Formula, Space group, System, Method, Remark, Result, expt.
SiGe, P3m1, -, DFT-PBE, -, unit-cell edge length a 3.973 Å; length of lattice vector c 9.693 Å, -
Al₂Ga₂AsPSb₂, No. 6, "neutral aluminum vacancy defect (Vac_Al) (next to 1 As and 3 Sb), 32-atom cell, chemical potentials of the pure elements", MACE-MPA-0 (machine-learned potential), -, ΔE_f 1.40 eV, -
Ga₂SeS, No. 156, "substitutional cadmium impurity at the gallium site (Cd_Ga) (site 4 of 4), on 1 of 16 sublattice sites", PET-OMat-S+D3(BJ) (machine-learned potential), -, substitutional energy 0.93 eV, -
AlVN₂H, No. 187, with +2% equibiaxial strain parallel to (0001) in the ordered crystal's frame, PW91, -, density of states N(E) averaged over approximately E_F ± 0.4 eV 0.228 states/eV per atom; spin polarization near E_F -7.85 %; maximum spin magnetic moment on a single atom 0.790 Bohr magnetons, -
MoP, P63/mmc, "neutral P-on-Mo antisite (site 2 of 2), 32-atom cell", LAK, -, density of states N(E) averaged over approximately E_F ± 0.4 eV 0.392 states/eV per atom, -
BaSrHf₂O₆, No. 121, -, DFT-PBEsol, doubtful, hole effective mass (harmonic mean over directions) 1.567 m₀, -
ScAuSi, No. 187, "(112̄0) surface, thickness t = 4.2 Å", DFT-r2SCAN, -, density of states N(E) averaged over approximately E_F ± 0.2 eV 0.774 states/eV per atom, -
CaMnCoP2, I-4m2, -, MS2, -, density of states N(E) averaged over approximately E_F ± 0.4 eV 0.469 states/eV per atom, -
ZnSnSb₂, No. 122, "(110) surface, thickness t = 8.8 Å", AM05, -, surface energy per unit area 0.52 J/m2, -
FeNiB, Ima2, "(010) surface, 5.0 Å film", DFT-PBEsol, -, surface energy per unit area 3.26 J/m2, -
WRu, No. 187, "neutral tungsten on the ruthenium site (W_Ru), calculated in a cell of 36 atoms", DFT-PBEsol, -, density of states N(E) averaged over approximately E_F ± 0.4 eV 0.913 states/eV per atom, -
Hf₂Zr₂SeS₃Te₄, -, free-standing 2D crystal, DFT-PBE, -, work function Φ 4.90 eV, -
LiZnSb, No. 186, "(112̄0) surface, thickness t = 8.7 Å", DFT-PBE, -, calculated energy gap 0.68 eV, -
Ti₄Si₃Ge, No. 69, "neutral silicon vacancy defect (Vac_Si) (next to 2 Ge, 2 Si and 8 Ti), calculated in a cell of 32 atoms", rev-vdW-DF2, -, density of states N(E) averaged over approximately E_F ± 0.4 eV 0.713 states/eV per atom, -
Co₂NiSi₆, No. 164, "neutral silicon on the nickel site (Si_Ni), calculated in a cell of 36 atoms", DFT-PBEsol, -, mean outward displacement of first-shell atoms from the defect site 0.104 Å; largest displacement of a host atom 0.108 Å, -
α-GeSe, -, "free-standing 2D crystal, 1-layer", RPBE, -, electron affinity χ 3.26 eV, GeSe (Pnma): electron affinity 4.27 eV (ionisation energy less the band gap)
anatase HfO₂, No. 141, "neutral oxygen vacancy defect (Vac_O), calculated in a cell of 30 atoms", HSE06@PBE, -, calculated max. energy gap near E_F 3.783 eV; calculated energy gap between occupied and unoccupied states 2.384 eV, undoped HfO2 (phase not stated): band gap 5.9 eV
HgZnTe2, R3m, "(11-20) surface, 6.7 Å film", DFT (LDA), -, calculated lowest direct bandgap 1.229 eV, -
Hf₂Ti₂C₃N, No. 166, -, PET-OMAD-S (machine-learned potential), without LO-TO splitting, highest optical phonon frequency at Γ 707 1/cm, -
BiSbTe₃, -, free-standing 2D crystal, DFT-HSE06, -, calculated energy gap 1.18 eV, -
β-WP₂, -, "(010) surface, thickness t = 22.3 Å", AM05, -, work function Φ 4.86 eV, -
Ta₅Ge₃, No. 69, "substitutional indium impurity at the germanium site (In_Ge) (9-fold site), on 1 of 12 sublattice sites", PET-OMAD-S (machine-learned potential), -, substitutional energy 2.33 eV, -
Fe2CoNi, I4/mmm, "(100) surface, 5.5 Å film", MEAM (force field), -, surface energy per unit area 2.17 J/m2, -
WPt, No. 51, "(001) surface, thickness t = 10.0 Å", EAM (force field), -, surface energy per unit area 1.92 J/m2, -